orthorhombic Pt3Co3Al2 (space group Pmmm) was studied in EAM (force field) (remark: doubtful: it relaxed to a cell whose proportions differ from the given one's by over 8%), where its volume equals 13.5 Å³ per atom.
LaAu5 (space group P6/mmm) was studied in HSE06, where its volume equals 21.2 Å³ per atom.
Within PET-OMAD-S (machine-learned potential), SnSi6C2Ge5 (space group R3m) is found to have a volume of 18.7 Å³ per atom.
tetragonal CoPtPd2 (space group I-4m2) was studied in HSE06, where its volume equals 14.7 Å³ per atom.
orthorhombic dimagnesium tricarbide (space group Pnnm) was studied in AM05, where its volume equals 12.5 Å³ per atom.
Within PBEsol, tetragonal URhP2 (space group P4/nmm) is found to have a volume of 16.0 Å³ per atom.
Within r²SCAN, monoclinic Ca2HgO2I2 (space group C2/m) is found to have a volume of 24.4 Å³ per atom.
Within r²SCAN, MnIr3Al2 (space group P-3m1) is found to have a volume of 13.7 Å³ per atom.
Ca2WTiO6 (space group C2/m) was studied in LDA, where its volume equals 11.2 Å³ per atom.
Experiment gives CdSe (P63mc) a volume of 28.05 Å³/atom (diffraction). Within CHGNet 0.3.0 (machine-learned potential), zinc-blende CdSe (space group F-43m) is found to have a volume of 29.9 Å³ per atom.
Hf2Co6B (space group Fm-3m) was studied in vdW-DF2, where its volume equals 12.6 Å³ per atom.
trigonal KCoGaF6 (space group P312) was studied in PBEsol, where its volume equals 15.2 Å³ per atom.